First-principles data

## orthorhombic STO [Amm2]
GW (G₀W₀@PBE) results
calculated band gap: 3.53 eV
expt.: SrTiO3 (cubic perovskite, Pm-3m): band gap 3.25 eV

## tetragonal Al4Ni4Fe4Nd [I4/mmm]
DFT (PBE) results
lattice constant a: 8.466 Å
lattice constant c: 4.960 Å

## KLaSn2O6 [P4/mmm], at 5 GPa
HSE06@PBE results
calculated smallest direct gap: 3.724 eV

## Li [Im-3m]
RPBE results
volume: 20.7 Å³ per atom
expt.: volume 21.61 Å³/atom (293 K, diffraction)

## Hf2ZrTiS8 [P2/m], +1.5% uniaxial strain along [010]
hybrid DFT (HSE06) results
calculated smallest direct gap: 1.276 eV

## cubic ordered Ta0.75Nb0.25C [Pm-3m]
DFT (r2SCAN) results
bulk modulus: 328 GPa

## hexagonal SnCdCa [P-62m]
AM05 results
remark: doubtful: it includes the strain energy of another functional's geometry
formation energy: -0.53 eV per atom

## tetragonal Co9NbTaTi [P4mm]
PET-OMat-S (machine-learned potential) results
remark: without LO-TO splitting
highest zone-center phonon frequency: 274 cm⁻¹

## palladium
DFT (r2SCAN) results
volume: 14.9 Å³ per atom
expt.: volume 14.75 Å³/atom (diffraction)

## molybdenum
AM05 results
density of states within about 0.2 eV of the Fermi level: 0.615 states/eV per atom
mean Fermi velocity: 7.942 10⁵ m/s
shear modulus (Hill average): 127.6 GPa
Young's modulus (Hill average): 333.0 GPa
elastic constant C11: 501.4 GPa
elastic constant C12: 176.3 GPa
expt.: shear modulus 125 GPa (bcc, polycrystal), Young's modulus 330 GPa (bcc, 293 K), C11 450.02 GPa (bcc), C12 176 GPa (bcc)

## WTi3Si2V2 [Pm]
DFT (PBEsol) results
density: 6.968 g/cm³
mean distance to the nearest neighbour: 2.577 Å
lattice constant a: 4.395 Å
lattice constant b: 3.266 Å
lattice constant c: 8.082 Å
β of the conventional cell: 94.11 °

## monoclinic AlB5N6 [Cm], (001) biaxial strain, ε = +1.6%
GFN1-xTB (tight binding) results
volume: 6.9 Å³ per atom

## monoclinic Sn2Zn3MgSi2N8 [C2], uniaxial [100] strain of +2.4%, laterally clamped
DFT (PBE) results
mean distance to the nearest neighbour: 1.895 Å
shortest distance from Sn to its first shell of neighbours: 2.085 Å
longest distance from Sn to its first shell of neighbours: 2.101 Å

## CoAgSb4 [P21/c]
SCAN results
density of states within about 0.4 eV of the Fermi level: 0.484 states/eV per atom

## tetragonal Hf2PbSrO6 [P4/mmm]
SevenNet-l3i5 (machine-learned potential) results
formation energy: -2.95 eV per atom

## trigonal GeSi5C5Sn [P3m1], (0001)-plane biaxial strain: +1%, cell clamped out of plane
DFT (PBE) results
density of states within about 0.4 eV of the Fermi level: 0.116 states/eV per atom
energy relative to the unstrained cell: 2.588 meV/atom
mean in-plane stress, positive in tension: 3.167 GPa

## rhombohedral ZrNbCN [R3m], keeping the HfZrCN lattice
DFT (r2SCAN) results
mean distance to the nearest neighbour: 2.281 Å
mean distance from the Nb site to its 6 nearest neighbours: 2.282 Å

## SnSi2 [Fm-3m], at 3 GPa
DFT (PBEsol) results
volume: 21.6 Å³ per atom

## α-silicon nitride
DFT-LDA results
mean electron effective mass: 0.71 electron masses
expt.: Si3N4 (amorphous): electron mass 0.5 m_e (film, approximate value)

## cubic silicon dioxide [Fd-3m], uniaxial [001] strain of +1.2%
DFT (r2SCAN) results
remark: doubtful
hole mass (harmonic mean over directions): 1.412 m_e

## hexagonal cadmium sulphide [P63mc], shear strain of +3.6% between the [11-20] and [1-100] directions
HSE06@PBE results
calculated smallest direct gap: 1.857 eV
expt.: unstrained CdS (sphalerite, F-43m): band gap 2.4 eV

## tetragonal ordered W0.5Mo0.5S3 [P4/mmm]
DFT (r2SCAN) results
density: 3.867 g/cm³
mean distance to the nearest neighbour: 2.327 Å
lattice constant a: 4.662 Å
lattice constant c: 9.330 Å
mean distance from the S site to its 2 nearest neighbours: 2.331 Å

## C54 TiSi2 [Fddd], +0.5% biaxial strain in the (001) plane
DFT (PBE) results
density of states within about 0.2 eV of the Fermi level: 0.372 states/eV per atom
energy relative to the unstrained cell: 0.461 meV/atom
mean in-plane stress, positive in tension: 1.598 GPa

## zinc-blende Sn0.5Ge0.5
AM05 results
energy relative to the P2 structure: -78.88 meV/atom